First-principles data

According to PBEsol, Ba2Al2GeSi (Imm2) has a resistivity at 300 K of 95.8 μΩ cm.

According to RPBE against the same mixture relaxed again, CsCuCd2Te3 (Ama2) (compare: mixture) has an energy in RPBE above the mixture of its competing phases of 49 meV per atom.

According to HSE06, RbF (F-43m) has a computed band gap of 6.58 eV. When RbF (phase not stated) is measured, the band gap is 10.3 eV (single crystal, direct).

According to r2SCAN+rVV10, Mn4Se3S (P-43m) has a net magnetic moment of 0.00 μB per atom.

According to r2SCAN, Pt3Ga7 (Im-3m) has a formation energy of -0.56 eV per atom.

At the HSE06 level, Hg2SO4 (mercurous sulphate) (C2) shows a volume of 18.7 Å³ per atom. Measurements on Hg2SO4 (P2/c) find a volume of 16.61 Å³/atom (diffraction).

According to PBEsol, Re2AlSi (P4mm) has a logarithmic mean energy of the phonons that couple of 17.5 meV, a London penetration depth without defects of 59 nm, a coherence length without defects of 559 nm and a product of λ and the phonons' mean square energy of 231 meV².

According to r2SCAN+rVV10, AgI3 (Cm) has a density of 5.65 g/cm³ and a cohesive energy of 1.99 eV/atom.

At the r2SCAN level, KCO3 (potassium peroxodicarbonate) (P-1) shows a computed band gap of 5.07 eV.

According to r2SCAN, Li4(BH4)Cl3 (Cc) has a computed least direct gap of 6.96 eV.

At the r2SCAN level, Mg3Pt3Ge2Bi (I-4m2) shows a formation energy of -0.59 eV per atom.

According to optB86b-vdW, BiTaMo2S6 (C2/m) has a net magnetic moment of 0.00 μB per atom.

At the at 0 K, r2SCAN level, chalcopyrite magnesium germanium diphosphide shows a largest clamped Pockels coefficient r of 3.54 pm/V, a largest clamped n³r of 86.1 pm/V and a clamped n³r over the permittivity along the field in the best direction of 8.12 pm/V.

At the r2SCAN level, LiMgCoAl3 (P3m1) shows a net magnetic moment of 0.00 μB per atom.

At the r2SCAN level, CaMoB4 (P6/mmm) shows a net magnetic moment of 0.00 μB per atom.

According to r2SCAN, LuYB4 (P6/mmm) has a formation energy of -0.70 eV per atom.

According to Boltzmann equation in PET-MAD (on a structure that the potential relaxed and DFT didn't), RbNaAgP (P21/m) (temperature: 300) has a free path beyond which half of the heat is carried at 300 K by the Boltzmann equation in a learned potential of 12.5 nm.

At the r2SCAN level, Cd2SiS4 (I-4) shows a volume of 23.2 Å³ per atom.

At the Boltzmann equation in PET-MAD, on a structure that the potential relaxed and DFT didn't level, Al2WO6 (P-31m) (temperature: 300) shows a share of the lattice thermal conductivity that is tunnelling between modes at 300 K by the Boltzmann equation in a learned potential of 2 %, a share of the heat-carrying phonons' scattering that is by four-phonon collisions at 300 K by the Boltzmann equation in a learned potential of 2 % and a free path beyond which half of the heat is carried at 300 K by the Boltzmann equation in a learned potential of 42.1 nm.

At the HSE06 level, cubic double perovskite Cs2BiCuBr6 shows a computed least direct gap of 2.80 eV.

At the r2SCAN level, SrMg3Zn (P4/nmm) shows a resistivity at 300 K of a square wire 8 nm wide in r2SCAN of 15.2 μΩ cm.

At the HSE06 level, CuPt-ordered GaAlAs2 (R3m) shows a computed band gap of 1.63 eV.

According to r2SCAN+rVV10, KHBr2 (I4/mcm) has a change of the mean refractive index with pressure of 34.59 10⁻³ per GPa, a largest stress-optic coefficient of 19.6 per TPa, a largest acousto-optic figure of merit for longitudinal sound of 25.01 10⁻¹⁵ s³/kg and a largest Brillouin figure n⁷p²/ρv of 393.9 10⁻⁹ m² s/kg.

According to derived from HSE06 and from r2SCAN's bands fitted to HSE06's (with spin-orbit coupling), Cd3ZnTe4 (I-42m) (temperature: 300, bands: hse06, carriers: electrons, doping: 19) has a computed band gap with spin-orbit coupling of 1.43 eV.